Simulation summary

PBE gives K2BrI (P4/mmm) a formation energy of -1.65 eV per atom.
MACE-MPA-0 (machine-learned potential) predicts that boron thiophosphate (BPS4) (I-4) has a formation energy of -0.26 eV per atom.
PET-OMat-S (machine-learned potential) predicts that Be3Ni (I4/mmm) has a formation energy of -0.31 eV per atom.
PBE predicts that AgTi (C2/m) has a formation energy of 0.08 eV per atom. In experiments on AgTi (P4/nmm), the formation enthalpy is -3.199 kJ/mol (powder, direct synthesis calorimetry).